Formula & Symmetry & System & observed & Functional & Remark & Highest optical phonon frequency at Γ [1/cm] \\
\hline
RbKAuBi & P21/m, monoclinic & - & - & r2SCAN & without LO-TO splitting & 150 \\
antifluorite dimagnesium silicide & - & +1.5% biaxial strain in the (110) plane & unstrained Mg2Si (Fm-3m): highest zone-centre phonon 267 cm⁻¹ (at 300 K) & r2SCAN & without LO-TO splitting & 283 \\
TiGaAs & P4/nmm & - & - & PET-OMat-S (machine-learned potential) & without LO-TO splitting & 246 \\
B19′ NiTi & - & +1% uniaxial strain along [100] & - & PBEsol & without LO-TO splitting & 254 \\